PBEsol gives the (100) facet of BeCdSe2 (space group Pmn2_1, No. 31) (9.7 Å film) an electron affinity of 3.81 eV.

HSE06 predicts that the (110) surface of ThRhSb (space group F-43m) (11.7 Å film) has an ionization potential of 3.71 eV.

HSE06 predicts that the (100) surface of Ge2STe (space group P21/m) (17.3 Å film) has an electron affinity of 3.41 eV.

LDA predicts that the (11-20) facet of Mo2Ru5 (space group R-3m, No. 166) (6.7 Å film) has a density of states within about 0.2 eV of the Fermi level of 1.224 states/eV per atom.

optB86b-vdW predicts that the (11-20) facet of AuH2Li (space group R-3m, No. 166) (7.8 Å film) has a calculated band gap of 1.24 eV.

r2SCAN predicts that a nitrogen-for-nickel substitution (site 1 of 2) in Ni4O8Sr (space group R-3m, No. 166) (6.25% N) (remark: doubtful: the cells may differ in a second way, such as a distortion that only some of them made, so their differences needn't come from the stated change) has a density of states within about 0.4 eV of the Fermi level of 0.287 states/eV per atom and a largest spin moment on one atom of 0.915 μB.

r²SCAN+SOC gives Nb11W5 (space group Pm-3m, No. 221) a density of states within about 0.4 eV of the Fermi level of 0.990 states/eV per atom.

As measured, LaGaO3 (Pnma) has a band gap of 4.4 eV. HISS gives orthorhombic lanthanum gallium oxide a calculated widest gap near the Fermi level of 6.656 eV and a calculated gap between filled and empty levels of 6.656 eV.

mBEEF gives the (11-20) facet of Al3CuNi (space group R3m, No. 160) (8.3 Å film) (remark: doubtful: it includes the strain energy of another functional's geometry) a surface energy of 1.40 J/m2.

SevenNet-0 (machine-learned potential) predicts that a neutral Cd-on-Zr antisite in CdZrF6 (space group Fm-3m) (32-atom cell, from the pure elements) has a formation energy of 12.99 eV.

PET-MAD-S 1.6 (machine-learned potential) gives AlC4Ga3Lu4 (space group Cm, No. 8) a shear modulus (Hill average) of 92.90 GPa, a Young's modulus (Hill average) of 217.2 GPa, a highest zone-centre vibration of the computed cell of 669.9 cm⁻¹, an energy of mixing from LuAlC and LuGaC in the Cmcm structure of -2.053 meV/atom, a Poisson's ratio (Hill average) of 0.169 and a longitudinal speed of sound in a polycrystal of 5.057 km/s.

r2SCAN predicts that the (100) surface of ScZn2Ga2 (space group I4/mmm) (5.9 Å film) has a mean distance to the nearest neighbour of 2.587 Å, a distance between the film's outermost nuclei of 4.423 Å and a shortest distance between two atoms of 2.465 Å.

SCAN gives the (11-20) facet of AlAs3GaIn (space group P3m1, No. 156) (4.1 Å film) an ionization potential of 5.54 eV.

HSE03 gives a neutral missing antimony atom in AgK2Rb3Sb2 (space group R-3m, No. 166) (32-atom cell) a calculated widest gap near the Fermi level of 0.903 eV, a net spin moment of the cell of 1 μB and a largest spin moment on one atom of 0.040 μB.

LDA predicts that As5Co3La3Ni3P (space group Cmme, No. 67) (close pair) has a density of states within about 0.4 eV of the Fermi level of 0.614 states/eV per atom.

HSE06 predicts that the (10-10) facet of copper disulphide (CuS2) (space group R-3m, No. 166) (8.4 Å film) (remark: doubtful: the cells may differ in a second way, such as a distortion that only some of them made, so their differences needn't come from the stated change) has a work function of 5.70 eV.